Ti2CrO5 [P-1]; r2SCAN+U; largest atomic moment: 2.44 μB; magnetisation: 0.00 T; lead of parallel spins over the best other order: -12 meV per magnetic atom
InTlO2 [R-3m]; r2SCAN+rVV10; density: 9.57 g/cm³; energy above competing phases: 58 meV/atom; cohesive energy: 4.07 eV/atom
FeZrSb [Pnma], transition: Néel; PBE force theorem; Curie-Weiss temperature by the force theorem: 5.0 K; magnon bandwidth by the force theorem: 184 meV; magnon speed by the force theorem: 45.0 km/s
spinel FeCr2S4 [Fd-3m]; DFT-PBE; largest atomic moment: 2.93 μB; magnetisation: 0.19 T; size of the spin polarisation at Fermi level: 99 %; lead of parallel spins over the best other order: -149 meV per magnetic atom; vs experimental value: ordered moment 4.2 μB (powder, for Fe, neutron diffraction), saturation moment per atom 0.214 μB (spinel)